Calculated properties

According to r2SCAN, a (10-1) slab of K3Ca2SbO6 [C2/m, no. 12] has a surface energy of 0.59 J/m².
At the r2SCAN+rVV10 level, the (30-2) surface of (HI)(I2) [P21/c] shows a surface energy of 0.15 J/m².
According to HSE06, langasite-type BNGS has a computed least direct gap of 5.31 eV.
According to r2SCAN+rVV10, Be4Te3Se [I-42m] has a net moment of 0.00 μB per atom.
According to r2SCAN, MgAs2 [I4122] has a bulk modulus of 43 GPa.
At the HSEsol level, marcasite-type ruthenium diphosphide [Pnnm, no. 58] shows an energy of formation of -0.87 eV per atom.
According to r2SCAN+U, β-Mn2V2O7 [C2/m] has a volume of 12.7 Å³ per atom. When it is measured, the volume is 12.85 Å³/atom (diffraction).
At the r2SCANh level, Bi2NiO6 [P42/mnm, no. 136] (remark: the magnetic order is undecided) shows a net moment of 0.00 μB per atom.
At the r2SCAN level, BaCdOSe [Cmcm, no. 63] shows an energy of formation of -1.79 eV per atom.
At the r2SCAN+rVV10 level, Ag3GeTe4 [I-42m] shows a computed band gap of 0.00 eV.
At the r2SCAN level, La3Co2Ga3 [Cmcm, no. 63] shows a net moment of 0.00 μB per atom.
According to r2SCAN, ZnWO4 [P2/c] has a volume of 11.0 Å³ per atom. Measurements on it find a volume of 11.07 Å³/atom (293 K, diffraction).